Compound	Symmetry	System	Functional	Cell volume per atom [Å³/atom]	expt.
B2 TiAl	Pm-3m	-	SevenNet-0 (machine-learned potential)	16	-
SrPt2GaAl	I-4m2	-	DFT (r2SCAN)	20	-
RbNaIn₂Si₂	P4mm	-	PET-MAD-S 1.6 (machine-learned potential)	29	-
NiZrF6	Fm-3m	-0.75% biaxial strain in the (001) plane	PBE0-1/3	16	-
SnGe	P6̄m2	-	DFT (r2SCAN)	29	-
YLuV₂Se₈	I4̄	-	hybrid DFT (HSE06)	25	-
Na₄H₄TeSSe₂	Cm	-	DFT (PBEsol)	20	-
chalcopyrite AgInTe₂	-	-	PET-OMAD-S (machine-learned potential)	33	volume = 33.02 Å³/atom (diffraction)